Compound	Space group	Case	expt.	Theory	Remark	Result
CrMoN2	P3m1, No. 156	-	-	PET-OMat-S (machine-learned potential)	-	elastic modulus C44 192.7 GPa
α-PbO2-type GeO2	Pbcn	-	GeO2 (P42/mnm): volume 9.23 Å³/atom (diffraction)	GGA-PBE	-	V/N 9.6 Å3/atom
K2Sn2Se5	C2/c, No. 15	(010) biaxial strain, ε = +2%	-	GGA-PBEsol	-	V/N 30.2 Å3/atom
10H-SiC	P3m1	-1% uniaxial strain along [0001]	unstrained SiC (P3m1): volume 10.34 Å³/atom (diffraction)	GGA-PBEsol	-	V/N 10.2 Å3/atom
SnGe2Te3	P-3m1, No. 164	-	-	HSE	-	calculated electronic band gap 0.28 eV
Cd3ZnSe4	Pm	+2.4% uniaxial strain along [100], other dimensions held	-	r²SCAN	-	average electron effective mass 0.10 m₀
MgCd5Se6	P3m1	-	-	PET-OMAD-S+D3(BJ) (machine-learned potential)	without LO-TO splitting	highest-frequency Γ mode without LO–TO splitting 301 cm⁻¹
TaNbC2	P4/mmm, No. 123	-	-	optB88-vdW	-	Debye temperature from elastic constants 629.3 K
Sc3SbSe3Te3	Pm	-	-	PBE+D3(BJ)	without LO-TO splitting	highest-frequency Γ mode without LO–TO splitting 267 cm⁻¹
ZrPtSi	Pnma, No. 62	strained +5.4% in shear between [001] and [010]	-	GGA-PBE	without LO-TO splitting	highest-frequency Γ mode without LO–TO splitting 384 cm⁻¹
CsRbSc2Se4	C2/m, No. 12	uniaxial strain ∥ [001]: -0.5%	-	GGA-PBE	-	unit-cell parameter a 16.40 angstrom; b lattice parameter 4.070 angstrom; c lattice constant 6.999 angstrom; theoretical density 4.480 g cm⁻³; average nearest-neighbor distance ⟨dNN⟩ 2.936 angstrom; minimum first-shell distance around Se 2.753 angstrom
W3MoO12	Cm	at 5 GPa	-	GGA-PBEsol	-	calculated electronic band gap 1.02 eV